Within r2SCAN, Ba2AlAsO6 (Fm-3m) is found to have a V/N of 12 Å^3/atom.
AgAlSe$_2$ (P6$_3$/mmc, No. 194) was studied in r2SCAN+D3(BJ)-ATM, where its V/N equals 23 Å^3/atom. When AgAlSe2 (I-42d) is measured, the volume is 23.83 Å³/atom (diffraction).
Within DD-RSH-CAM, Na$_2$AgNbO$_4$ (I-42m, No. 121) is found to have a computed bandgap of 5.4 eV.
wurtzite AlN (P63mc) (+2% uniaxial strain along [0001], other dimensions held) was studied in PBEsol, where its computed smallest direct gap equals 4.030 eV. In the lab, unstrained AlN (wurtzite, P63mc) shows a band gap of 6.2 eV (300 K, direct).
Within PBEsol+DMFT, Zr$_5$VC$_2$N$_4$ (P-6m2, No. 187) is found to have a largest local d moment surviving at long times in the paramagnet of 0.298 μ_B, a largest instantaneous d-electron local moment of 1.769 μ_B and an effective mass enhancement of 1.124.
Within PBEsol, Pd2Si (P-62m) is found to have a ρ(300 K) of 20 μΩ-cm. In experiments on Pd2Si (P-62m), the resistivity is 30 μΩ cm.
Within optPBE-vdW, Cd$_2$OS (P3m1, No. 156) (pressure: 2 GPa) (remark: without LO-TO splitting) is found to have a highest-frequency Γ mode without LO–TO splitting of 406 cm-1.
Nb$_2$VZn (P4/mmm, No. 123) was studied in PBEsol, where its frequency of the lowest Γ-point optical mode (negative values denote imaginary frequencies) equals 134.4 cm-1.
BaSrMg2SiGe (Imm2) was studied in PBEsol, where its heat of formation equals -0.5 eV/atom.
Within r2SCAN+D3(BJ), ZrPb2S5Se (P3m1) (remark: doubtful: the gap is so narrow that the bands may be inverted) is found to have an orientationally averaged effective hole mass (harmonic average) of 0.603 m₀.
YBiSbInO$_6$ (R3, No. 146) (pressure: 2 GPa) was studied in r2SCAN+D3(BJ), where its frequency of the lowest Γ-point optical mode (negative values denote imaginary frequencies) equals 84.39 cm-1, its relative permittivity ε$_r$ (electronic contribution, averaged over directions) equals 4.831, its zero-frequency electronic refractive index (directional average) equals 2.198 and its birefringence (n$_e$ − n$_o$) equals -0.083.
Within PBEsol, Nb$_2$Ni$_4$Al$_3$Ge$_3$ (I4/mmm, No. 139) (remark: without LO-TO splitting) is found to have a highest-frequency Γ mode without LO–TO splitting of 329 cm-1.